DFT results

Crystal; Space group; Case; Theory; Remark; Volume [Å³ per atom]; experiment
LuFCl2; C2/c; -; BLYP+D3; -; 20.0; -
Pb4ZnSe2Te3; I-4m2; -; r2SCAN meta-GGA; -; 40.1; -
MgHgS2; R-3m; -; N12; -; 23.6; -
HgCdC4N4Se3S; P1; -; r²SCANh; -; 22.6; -
Ti2V3CN4; P-6m2; -; r2SCAN meta-GGA; -; 9.1; -
IrTiGe; F-43m; -; GGA-PBEsol; -; 17.1; -
Zn2AgLi; Fm-3m; -; PET-OMAD-S (machine-learned potential); -; 14.4; -
Al3IrTi; P3m1; -; r²SCAN-L; -; 16.9; -
ZnCd2MgS4; R3m; -; GGA-PBEsol; -; 22.8; -
Sr3YO; Pm-3m; -; r2SCAN meta-GGA; -; 32.2; -
cristobalite-type AlPO4; I-4; +2.25% uniaxial strain along [100]; DFT-LDA; -; 13.9; unstrained AlPO4 (P3121): volume = 12.86 Å³/atom (diffraction)
RbLuO2; R-3m; -; HSE06 hybrid DFT; -; 18.8; volume = 15.98 Å³/atom (diffraction)
FeCsF6; R-3m; -; r2SCAN meta-GGA; -; 17.2; -
CuRu4Ta3; Pmmm; -; PET-MAD-S 1.6 (machine-learned potential); -; 15.1; -
Zn2Ir; Fm-3m; -; optB88-vdW; -; 17.3; -
BeCsAs; P4/nmm; -; vdW-DF3-opt1; -; 24.4; -
Al5Ir4W; P4/mmm; -; HSEsol; -; 13.4; -
half-Heusler PtTiGe; -; at 10 GPa; r2SCAN meta-GGA; -; 16.7; -
PdAgZn; I4mm; -; GGA-PBEsol; -; 14.8; -
SnBi2CaO6; R3; +0.5% uniaxial strain along [11-20]; GGA-PBEsol; -; 14.7; -
rhombohedral MoS2; -; -1.5% uniaxial strain along [11-20]; GFN1-xTB (tight binding); doubtful: it relaxed to a cell whose proportions differ from the given one's by over 8%; 17.6; unstrained MoS2 (R3m): volume = 17.73 Å³/atom (diffraction)
Ga3MgCa2; R-3m; -; r2SCAN meta-GGA; -; 21.7; -
NiLaGe; I41md; -; GGA-PBEsol; -; 20.4; -
Mo2S3Se; Imm2; -; r2SCAN meta-GGA; -; 19.1; -